With vdW-DF3-opt1, we obtain for rock-salt aluminium nitride (-0.5% biaxial strain in the (001) plane) a theoretical smallest direct gap of 5.634 eV. When AlN (F-43m) is measured, the smallest direct gap is 5.93 eV (film, spectroscopic ellipsometry).
Calculations on tetragonal HgMgTe2 (space group No. 115) (+0.5% biaxial strain in the (001) plane) with r²SCAN yield a volume of 34.7 Å³/atom.
With PBEsol, we obtain for orthorhombic FeIr5 (space group No. 65) (+1.2% uniaxial strain along [100]) a density of states within about 0.4 eV of the Fermi level of 1.077 states/eV per atom, a highest zone-centre vibration of the computed cell of 220.4 cm⁻¹, a largest spin moment on one atom of 2.132 μB, an energy relative to the unstrained cell of 2.384 meV/atom and a uniaxial stress, positive in tension of 4.750 GPa.
Calculations on trigonal Co2Ge2Sn (space group No. 164) (on the lattice of Co2GaGe2) with vdW-DF-C09 yield a density of states within about 0.2 eV of the Fermi level of 0.497 states/eV per atom.
Calculations on orthorhombic In2Na4PSb (space group No. 38) (on the lattice of Na4Ag2PSb) with HSE12s yield a density of states within about 0.2 eV of the Fermi level of 0.458 states/eV per atom.
With SevenNet-l3i5 (machine-learned potential), we obtain for K2AuLiS2 (space group C2/m) a formation energy of -0.95 eV/atom.
Calculations on trigonal Pb5S6Zn (space group No. 164) with HSE06 yield a formation energy of -0.54 eV/atom.
Calculations on trigonal SeTeV (space group No. 156) with MS2 yield a density of states within about 0.2 eV of the Fermi level of 0.501 states/eV per atom, a mean Fermi velocity of 2.790 10⁵ m/s, a spin polarisation near the Fermi level of 68.95 % and a largest spin moment on one atom of 1.506 μB.
With PBEsol, we obtain for monoclinic F2O6SeTeTl2 (space group No. 6) (remark: doubtful: the cell and its end members may not have kept one structure) an energy of mixing from TlSeO3F and TlTeO3F in the P21/m structure of -0.590 meV/atom.
With r²SCAN, we obtain for HgZn4SeTe4 (space group Cm) (-0.75% biaxial strain in the (001) plane) a volume of 28.3 Å³/atom.
With HSE12s, we obtain for PbAg2Se2 (space group P-3m1) a theoretical smallest direct gap of 1.116 eV.
With AM05, we obtain for Y2Mn3FeAl4C2 (space group Fmmm) a magnetic moment of 0.18 μB/atom.
With r²SCAN, we obtain for tetragonal AgBr2K3 (space group No. 139) (remark: without LO-TO splitting) a highest zone-center phonon of 120 cm-1.
Calculations on monoclinic AsClHg3I2 (space group No. 6) with PBEsol yield a bulk modulus of 16 GPa.
With r²SCAN, we obtain for monoclinic BaSe3Sr5Te3 (space group No. 8) a density of 4.701 g/cm³, a mean distance to the nearest neighbour of 3.198 Å, a lattice constant a of 8.018 Å, a lattice constant b of 13.89 Å, a lattice constant c of 8.042 Å and a β of the conventional cell of 109.4 °.
Calculations on monoclinic Ba2CCl2N2 (space group No. 12) with HSE06 yield a theoretical band gap of 5.12 eV.
Calculations on D022 titanium trialuminide (space group No. 139) with rev-vdW-DF2 yield a density of states within about 0.2 eV of the Fermi level of 0.441 states/eV per atom and a mean Fermi velocity of 4.627 10⁵ m/s.
Calculations on tetragonal AlGa2In3P6 (space group No. 115) with r²SCAN yield a volume of 22.9 Å³/atom.
Calculations on Na2Hf2O5 (space group C2/m) (+0.75% uniaxial strain along [100]) with PBEsol yield a lowest optical phonon at the zone centre (negative if imaginary) of 44.87 cm⁻¹, a mean electronic relative permittivity of 3.064 and a long-wavelength refractive index (mean over directions) of 1.750.
Calculations on tetragonal Al2FeIr2PdTi2 (space group No. 115) with r2SCAN+SOC yield a density of states within about 0.2 eV of the Fermi level of 0.434 states/eV per atom, a largest spin moment on one atom of 1.591 μB and a largest orbital moment on one atom, in size of 0.013 μB.
Calculations on Ba2MgInAu4Zn4 (space group C2/m) with r²SCAN yield a mean distance from Mg to its 12 nearest neighbours of 2.959 Å and a mean distance from In to its 12 nearest neighbours of 2.981 Å.
With PET-OMAD-S (machine-learned potential), we obtain for monoclinic GeO8Si3 (space group No. 5) a shear modulus (Hill average) of 33.52 GPa, a Young's modulus (Hill average) of 56.12 GPa, a highest zone-centre vibration of the computed cell of 1145 cm⁻¹, an energy of mixing from SiO2 and GeO2 in the P41212 structure of 6.710 meV/atom, a Poisson's ratio (Hill average) of -0.163 and a longitudinal speed of sound in a polycrystal of 4.682 km/s.
Calculations on CdI2-type hafnium(IV) sulfide (at 1 GPa) with rev-vdW-DF2 (remark: without LO-TO splitting) yield a highest zone-center phonon of 334 cm-1. When HfS2 (1T, P-3m1) at ambient pressure is measured, the highest zone-centre phonon is 340.2 cm⁻¹ (300 K, Raman scattering).
With r2SCAN+D3(BJ), we obtain for In2GaAlP4 (space group Pmm2) (remark: doubtful: it includes the strain energy of another functional's geometry) a formation energy of -0.46 eV/atom.